BaSrZr2O6 (P4/mmm), at 4 GPa by WC -> calculated lowest direct band-gap energy E_dir 3.461 eV
tetragonal SiGe (I-4m2) by GFN1-xTB (tight binding) (remark: doubtful) -> electron effective mass 0.32 mₑ
NaBe2BO3F2 (R32), at 5 GPa by DFT-PBEsol -> V/N 8.7 A^3/atom; vs measured: NaBe2BO3F2 (C2) at ambient pressure: volume 10.66 Å³/atom (diffraction)
FeBi2SnO6 (Cm) by DFT-PBEsol (remark: not the ground state) -> calculated bandgap energy 0.00 eV
rhombohedral Co3Ni2Si10 (R-3m), -2.4% biaxial strain in the (11-20) plane by MACE-MPA-0 (machine-learned potential) -> V/N 12.8 A^3/atom
2H-AlP, +2.25% shear strain between [11-20] and [0001] by DFT-PBEsol -> lowest zone-centre optic mode frequency (negative when imaginary) 97.85 cm^-1, mean high-frequency relative permittivity 8.416, polarization-averaged long-wavelength refractive index 2.901; vs measured: unstrained AlP (F-43m): electronic permittivity 7.5 (300 K); unstrained AlP (zincblende, F-43m): refractive index 3 (298 K)
orthorhombic SnSe (Cmcm), -1% uniaxial strain along [100] by rVV10 (remark: without LO-TO splitting) -> ω_max(Γ) 154 cm^-1
trigonal ScGaN2 (P3m1) by DFT-PBE -> stiffness matrix element C33 197.2 GPa, stiffness matrix element C44 52.58 GPa
hexagonal SnMoS4 (P-6m2), -2.4% biaxial strain in the (0001) plane by rev-vdW-DF2 -> lattice parameter along the a axis 3.305 Å, lattice constant c 12.20 Å, theoretical density 4.933 g/cm^3, average nearest-neighbor distance ⟨dNN⟩ 2.487 Å, d_min(Sn–first shell) 2.531 Å, longest Sn bond length in the first coordination shell 2.531 Å
YSc6N7 (R-3m), -0.5% biaxial strain in the (0001) plane by DFT-PBEsol -> lattice parameter along the a axis 3.187 Å, lattice constant c 55.05 Å, theoretical density 4.699 g/cm^3, average nearest-neighbor distance ⟨dNN⟩ 2.252 Å, d_min(Y–first shell) 2.346 Å, longest Y bond length in the first coordination shell 2.346 Å
CdHgBe3Se5 (Imm2), +2.4% uniaxial strain along [100] by PW91 -> calculated bandgap energy 1.12 eV
InGa3Sb4 (I-42m), Fmm2 order by DFT-r2SCAN -> theoretical density 5.546 g/cm^3, average nearest-neighbor distance ⟨dNN⟩ 2.682 Å, lattice parameter along the a axis 6.243 Å, lattice constant c 24.92 Å
GeSn5N8 (I-4) by DFT-r2SCAN (remark: without LO-TO splitting) -> ω_max(Γ) 766 cm^-1
rhombohedral CaBi2SnO6 (R-3), -1.5% biaxial strain in the (0001) plane by MACE-MPA-0+D3(BJ) (machine-learned potential) -> total energy per atom referenced to zero strain 4.848 meV atom⁻¹, mean in-plane stress (negative in compression) -3.493 GPa
trigonal Zn2NCl (P3m1) by DFT-HSE06 -> calculated lowest direct band-gap energy E_dir 1.111 eV; vs measured: Zn2NCl (Pna21): band gap 3.21 eV
monoclinic In3AlN4 (Pm), +3% biaxial strain in the (001) plane by DFT-PBEsol -> V/N 14.6 A^3/atom